{"formula": "Au2InGaO4", "sg": "C2/m", "xc": "rVV10+SOC", "density of states within about 0.2 eV of the Fermi level [states/eV per atom]": 0.155}
{"formula": "cubic strontium ruthenium oxide SrRuO3", "sg": "Pm-3m, #221", "case": "under an applied pressure of 10 GPa", "xc": "PBE", "density of states within about 0.2 eV of the Fermi level [states/eV per atom]": 0.551, "spin polarisation near the Fermi level [%]": 4.33, "largest spin moment on one atom [μB]": 0.913, "expt.": "SrRuO3 (Pnma): ordered moment 1.4 μB (for Ru, at a low temperature, by neutron diffraction, on a powder)"}
{"formula": "LaPd2Sb2", "sg": "P4/nmm", "xc": "rSCAN", "density of states within about 0.2 eV of the Fermi level [states/eV per atom]": 0.350}
{"formula": "orthorhombic titanium tantalum silicide TiTa2Si6", "sg": "C222, #21", "case": "uniaxial [010] strain of -3%, laterally clamped", "xc": "PBE", "density of states within about 0.2 eV of the Fermi level [states/eV per atom]": 0.232, "energy relative to the unstrained cell [meV/atom]": 16.07, "uniaxial stress, positive in tension [GPa]": -12.22}
{"formula": "monoclinic Al3AgSn intermetallic", "sg": "Cm, #8", "xc": "rSCAN", "density of states within about 0.2 eV of the Fermi level [states/eV per atom]": 0.363}
{"formula": "niobium tungsten sulfide NbWS4", "case": "two-dimensional structure, biaxial strain ε∥ = +1.2%", "xc": "LDA (VWN)", "density of states within about 0.2 eV of the Fermi level [states/eV per atom]": 0.437}
{"formula": "orthorhombic Ta3Nb3Sn2 intermetallic", "sg": "Pmm2, #25", "case": "+2% uniaxial strain parallel to [100]", "xc": "r2SCAN", "density of states within about 0.2 eV of the Fermi level [states/eV per atom]": 1.121}
{"formula": "B2 AlNi", "xc": "PBE", "density of states within about 0.2 eV of the Fermi level [states/eV per atom]": 0.425, "mean Fermi velocity [10⁵ m/s]": 7.260, "shear modulus (Hill average) [GPa]": 71.82, "Young's modulus (Hill average) [GPa]": 187.3, "energy relative to the CuPt type structure [meV/atom]": -241.5, "Poisson's ratio (Hill average)": 0.304, "expt.": "shear modulus 71.5 GPa (B2, 298 K), Young's modulus 184 GPa (B2, 298 K), Poisson's ratio 0.307"}